Simulation summary

GGA-PBEsol predicts that rhombohedral HgLiSeI (space group R3m, rhombohedral) has an incompressibility of 30 GPa.
r²SCAN predicts that orthorhombic WVCN (space group Amm2, orthorhombic) has an E_form of -0.68 eV/atom.
When MgSiO3 (Pbca) is measured, the volume is 10.39 Å³/atom (diffraction). GGA-PBEsol gives CaIrO3-type MgSiO3 a cell volume per atom of 8.2 Å3/atom.
MACE-MPA-0 (machine-learned potential) gives tetragonal Zn2CuTa3 (space group P4/mmm, tetragonal) a GH of 58.41 GPa, a modulus of elasticity (Hill average) of 155.9 GPa, a second-order elastic constant C11 of 252.4 GPa, a second-order elastic constant C12 of 117.7 GPa, a second-order elastic constant C13 of 126.3 GPa and a second-order elastic constant C33 of 183.4 GPa.